VAu7 (Fm-3m)
functional: HISS
magnetization M: 0.37 μB per atom

AgLaMg4 (P4/mmm)
functional: r2SCAN
formation energy: -0.11 eV/atom

GaAl6As5Bi2 (R3m)
functional: PBEsol
formation energy: -0.21 eV/atom

HfHgCl6 (R-3)
functional: LDA
remark: doubtful: it includes the strain energy of another functional's geometry
formation energy: -1.54 eV/atom

Ga6AuLa (P4/mmm), -1% biaxial strain parallel to (100)
functional: LDA
N(E) within ~0.2 eV of EF: 0.270 states/eV per atom

InAgMg2Se4 (I-42m)
functional: PBEsol
CBM effective mass: 0.12 m_0

PdIr (P4/mmm)
functional: PBEsol
N(E) within ~0.2 eV of EF: 1.207 states/eV per atom
mean Fermi velocity ⟨vF⟩: 4.131 10⁵ m/s
arithmetic mean of the Voigt and Reuss shear moduli: 132.1 GPa
VRH Young's modulus: 344.6 GPa
second-order elastic constant C11: 482.2 GPa
second-order elastic constant C12: 178.6 GPa

D019 SnFe3 (P6_3/mmc)
functional: HSE06
N(E) within ~0.2 eV of EF: 0.315 states/eV per atom
spin polarization near the Fermi level: -23.82 %
largest local magnetic moment (spin contribution): 3.077 Bohr magnetons
lab value: ordered moment = 2.27 μB (single crystal, for Fe, 2 K, SQUID saturation magnetisation per Fe)

Ni2TaLaGe2 (P-3m1)
functional: LDA
formation energy: -0.65 eV/atom

cassiterite (SnO2), uniaxial strain ∥ [001]: +3.6%
functional: mBEEF
volume per atom: 12.3 Å3/atom
lab value: unstrained SnO2 (P42/mnm): volume = 11.92 Å³/atom (diffraction)

AgCu2SbTe4 (I-42m)
functional: PBEsol
remark: without LO-TO splitting
maximum zone-center phonon frequency (no LO-TO splitting): 185 cm-1

RuMoNb2 (Fm-3m)
functional: HSE06
volume per atom: 16.0 Å3/atom

ordered NiSn1.25Ge0.75 (P-43m)
functional: PBEsol
K0: 105 GPa

PdLaAs (F-43m)
functional: PBEsol
K0: 94 GPa

Ru2TiP2 (I4/mmm), constrained to the ScRu2P2 lattice
functional: PBEsol
calculated electronic band gap: 0.00 eV

BiHgCsF6 (P312)
functional: PET-MAD-S 1.6 (machine-learned potential)
K0: 22 GPa

L10 MnPd (P4/mmm), +3% uniaxial strain along [001]
functional: HSEsol
volume per atom: 15.0 Å3/atom
lab value: unstrained MnPd (P4/mmm): volume = 14.84 Å³/atom (diffraction)

ordered In0.75Ga0.25Se (R3m)
functional: SG4
remark: doubtful: it includes the strain energy of another functional's geometry
formation energy: -0.45 eV/atom

ReBaN3 (Cmcm)
functional: HISS+SOC
N(E) within ~0.2 eV of EF: 0.283 states/eV per atom

ScI3 (R-3), -1.5% biaxial strain parallel to (0001)
functional: r2SCAN+D3(BJ)
energy relative to the unstrained structure: 2.476 meV per atom
average in-plane stress (tensile positive): -0.712 GPa

SnIn2GeAs2 (P1)
functional: MACE-MPA-0 (machine-learned potential)
K0: 34 GPa

Zn7Se2S4Te (Cm)
functional: PBEsol+D3(BJ)
remark: doubtful: it includes the strain energy of another functional's geometry
formation energy: -0.65 eV/atom

Mg5Hf (P2/m)
functional: optB86b-vdW
N(E) within ~0.4 eV of EF: 0.645 states/eV per atom

MoWGe2Si2 (Cm)
functional: WC
N(E) within ~0.2 eV of EF: 0.147 states/eV per atom

PtMgSrGe2 (I-4m2)
functional: r2SCAN+D3(BJ)-ATM
volume per atom: 20.2 Å3/atom

RhZr2Y (P4mm)
functional: SCAN
N(E) within ~0.2 eV of EF: 1.159 states/eV per atom
mean Fermi velocity ⟨vF⟩: 2.642 10⁵ m/s

BaSrF4 (P4/mmm)
functional: SevenNet-l3i5 (machine-learned potential)
lowest q = 0 optical phonon frequency ν_opt (minus sign if imaginary): 102.5 cm-1

Ga3PtY3Si2 (P-62m)
functional: PBEsol
remark: without LO-TO splitting
maximum zone-center phonon frequency (no LO-TO splitting): 320 cm-1

Ir2CoSi6 (P-3m1)
functional: r2SCAN
basal-plane resistivity due to electron-phonon scattering at 300 K: 19.74 μΩ-cm
ρc (phonon-limited, 300 K): 45.52 μΩ-cm
total EPC strength λ: 0.734
average distance an electron travels between collisions at 300 K: 5.361 nm

In2Ga3P3As2 (R3m)
functional: PBEsol
remark: without LO-TO splitting
maximum zone-center phonon frequency (no LO-TO splitting): 361 cm-1

Pb3SnTe4 (Pm-3m)
functional: SG4
K0: 47 GPa

Mo2VZr2 (R-3m)
functional: HSE06
calculated electronic band gap: 0.00 eV